DFT results

DFT-PBEsol run on lead manganese tungstate (C2/m, No. 12) finished: largest spin moment on one atom = 4.342 μB
HISS run on Mn₃Cu₃Se₈ (R3̄m, No. 166), 120° spin structure finished: largest spin moment on one atom = 3.649 μB
SCAN+rVV10 run on CuAlF₆ (P3̄, No. 147), biaxially strained by -2.4% in the (0001) plane finished: largest spin moment on one atom = 1.131 μB
DFT-HSE06 run on RuTi₂O₆ (P312, No. 149), biaxially strained by -0.75% in the (0001) plane finished: largest spin moment on one atom = 1.435 μB
WC run on W2Fe3Si (P63/mmc), spins up-up-down finished: largest spin moment on one atom = 0.843 μB, energy relative to the parallel start = 77.98 meV per Fe atom
DFT-HSE06 run on Rb₂FeF₅ (P4/mmm, No. 123), +3% [001] uniaxial strain, lateral dimensions fixed finished: largest spin moment on one atom = 4.320 μB, energy relative to the unstrained cell = 4.323 meV/atom, uniaxial stress, positive in tension = 2.516 GPa [expt.: unstrained Rb2FeF5 (Pnma): ordered moment 3.5 μB (for Fe, extrapolated to 0 K)]
rVV10 run on VS₃ (P1̄, No. 2) finished: largest spin moment on one atom = 0.921 μB
DFT-PBEsol run on KUF₆ (R3̄, No. 148) (remark: doubtful) finished: largest spin moment on one atom = 0.839 μB
DFT-r2SCAN run on O'3-NaNiO2 (C2/m), +0.75% biaxial strain in the (001) plane finished: largest spin moment on one atom = 0.854 μB, energy relative to the unstrained cell = 0.950 meV/atom, mean in-plane stress, positive in tension = 2.230 GPa [expt.: unstrained NaNiO2 (monoclinic Jahn-Teller distorted layered structure, C2/m): ordered moment 1 μB (powder, for Ni, neutron diffraction)]
HSE06+D3(BJ) run on Ca2CrO3Br (P4/nmm) (remark: not the ground state) finished: largest spin moment on one atom = 2.497 μB
DFT-HSE06 run on Eu₂H₃Cl (P3̄m1, No. 164), biaxially strained by +0.8% in the (0001) plane finished: largest spin moment on one atom = 6.715 μB, mean in-plane stress, positive in tension = 0.836 GPa
HISS run on CdLa₂MnO₆ (R3, No. 146), R3 ordering, 43% unlike pairs finished: largest spin moment on one atom = 2.817 μB
DFT-HSE06 run on NiSbO₂ (C222₁, No. 20), magnetic moments reversed on every other (100) plane finished: largest spin moment on one atom = 0.984 μB
PBEsol+SOC run on Fe₃GaAl₂ (P4/mmm, No. 123) finished: largest spin moment on one atom = 0.720 μB, largest orbital moment on one atom, in size = 0.041 μB
DFT-HSE06 run on C₆H₁₈Cr₂N₁₂ (R3̄, No. 148), external pressure of 2 GPa finished: largest spin moment on one atom = 2.717 μB
BLYP run on Ba₂CrNbO₆ (Fm3̄m, No. 225), +1.6% [111] uniaxial strain (remark: not the ground state) finished: largest spin moment on one atom = 2.630 μB
mBEEF run on nickel tungstate (P2/c, No. 13) finished: largest spin moment on one atom = 1.682 μB [expt.: ordered moment 2.25 μB (for Ni, by neutron diffraction, on a single crystal)]
PBEsol+SOC run on MnPdPtO₆ (P3̄1c, No. 163), ferromagnetic order finished: largest spin moment on one atom = 2.750 μB, largest orbital moment on one atom, in size = 0.021 μB
HLE16 run on RbCrI₃ (C2/m, No. 12), ferromagnetic order finished: largest spin moment on one atom = 4.126 μB
DFT-PBEsol run on TiCoCuNi (F-43m), on the lattice of TiCoCuAl finished: largest spin moment on one atom = 0.765 μB
DFT-r2SCAN run on Sr₅MoCr₄O₁₅ (P1, No. 1) finished: largest spin moment on one atom = 2.660 μB
DFT-HSE06 run on PrSeCl (P4/nmm, No. 129) finished: largest spin moment on one atom = 1.910 μB
optB88-vdW run on K₂VCl₃F (Immm, No. 71), ferromagnetic order finished: largest spin moment on one atom = 2.699 μB
DFT-r2SCAN run on IrPt₄Ag₃ (P3m1, No. 156), biaxially strained by +0.5% in the (0001) plane (remark: doubtful) finished: largest spin moment on one atom = 0.623 μB